First-principles data

crystal  space group  case  method  cell volume per atom [Å³ per atom]  expt.
Sb2Te3  R-3m  -  SevenNet-0+D3(BJ) (machine-learned potential)  31.3  volume = 31.24 Å³/atom (diffraction)
In4PAs2Sb  I-42m  -  PET-OMAD-S (machine-learned potential)  28.9  -
AgCl  P63mc  -  MACE-MPA-0+D3(BJ) (machine-learned potential)  26.7  AgCl (Fm-3m): volume = 21.33 Å³/atom (diffraction)
ordered Si0.5Ge0.5  R-3m  (0001) plane strained biaxially by +0.5%  Tersoff (force field)  21.4  -
Ta2Al3C4  P63/mmc  at 10 GPa  PBEsol  10.6  -
CdGeS2  I4/mcm  (001) plane strained biaxially by +2.4%  optB88-vdW  27.6  -
TiTa5Ru6  P2/m  -  PBEsol  15.3  -
Zr2NbWC4  C2/m  -2.4% strain applied along the [100] axis  r2SCAN  11.6  -
La4Zr3O12  R-3  (10-10) plane strained biaxially by +1.6%  PBE  14.3  -
NiAuSn8  C222  -  r2SCAN  24.1  -
LaCu2In  Fm-3m  -4.5% strain applied along the [111] axis  r2SCAN  19.9  unstrained LaCu2In (Fm-3m): volume = 20.04 Å³/atom (diffraction)
CdVBiO6  P-1  -  PBE+U  14.1  -
LuYO2F2  R3m  -  PBEsol  12.6  -
Ta2WMoP4  Pmm2  -0.5% strain applied along the [100] axis  PBEsol  14.8  -
Cs4TiGeCl12  R-3m  -  r2SCAN  30.7  -
Ge  P63/mmc  -  PBE  19.4  Ge (Fd-3m): volume = 22.64 Å³/atom (298 K, diffraction)
BaSrZr2O6  P4/mmm  -  PBE  15.0  -
NaSn2AsBr2  P-6m2  -  PBEsol  27.5  -
hexagonal GaN  -  +0.5% strain applied along the [11-20] axis  PET-OMat-S+D3(BJ) (machine-learned potential)  11.5  unstrained GaN (P63mc): volume = 11.52 Å³/atom (diffraction)
TiTaRu2  P4/mmm  -  PBEsol  14.8  -
GaBNSb  R3m  pressure: 9 GPa  PET-MAD-S 1.6 (machine-learned potential)  14.1  -
PtNiSi  I-4m2  -  MACE-MPA-0 (machine-learned potential)  14.1  -
rock-salt TiN  Fm-3m  +1% strain applied along the [001] axis  LDA  9.1  unstrained TiN (Fm-3m): volume = 9.49 Å³/atom (diffraction)
Sb  Pm-3m  -  PBEsol  29.3  volume = 31.55 Å³/atom (diffraction)